compound  space group  system  theory  remark  ΔEf [eV per atom]  measured
Mg3Ti2O7  Cmc21  -  DFT-r2SCAN  doubtful: it includes the strain energy of another functional's geometry  -3.18  -
rock-salt zirconium(III) nitride  Fm-3m, cubic  -  DFT-r2SCAN  -  -1.99  formation enthalpy = -372 kJ/mol (298 K)
AlIn₂NSb₂  P3m1, trigonal  -  rSCAN  doubtful: it includes the strain energy of another functional's geometry  -0.04  -
CdZnAl4O8  F-43m  -  RPBE  -  -2.37  -
O₄TiV  R-3m, rhombohedral  -  DFT-PBEsol  -  -2.53  -
CoF₆NiZn  P4₂nm, tetragonal  -  PBE+U  -  -2.44  -
chalcopyrite cadmium tin diarsenide  -  -  optB88-vdW  -  -0.12  formation enthalpy = -0.157 eV/atom
Sn4S5Se3  Cm  Cm order with 54% unlike pairs  MACE-MPA-0 (machine-learned potential)  doubtful: it includes the strain energy of another functional's geometry  -0.36  -
Ga4AlN5  R-3m  -  BLYP  -  -0.23  -
MoSe₅Te₃W₃  P3m1, trigonal  -  PET-OMat-S (machine-learned potential)  doubtful: it includes the strain energy of another functional's geometry  -0.38  -
In₃La₅  P6₃/mcm, hexagonal  -  DFT-PBE  doubtful: it relaxed to a cell whose proportions differ from the given one's by over 8%  -0.37  -
SmLa  Pm-3m  -  DFT-PBEsol  -  0.09  -
Ga₂In₂LuMn  Cmcm, orthorhombic  -  DFT-PBE  -  -0.11  -
BiLa₄Sb  Cmcm, orthorhombic  -  AM05  doubtful: it includes the strain energy of another functional's geometry  -0.83  -
GeSi  P3m1, trigonal  -  SevenNet-l3i5 (machine-learned potential)  -  0.02  -
C₂SiTa  Pm, monoclinic  -  DFT-PBE  -  0.06  -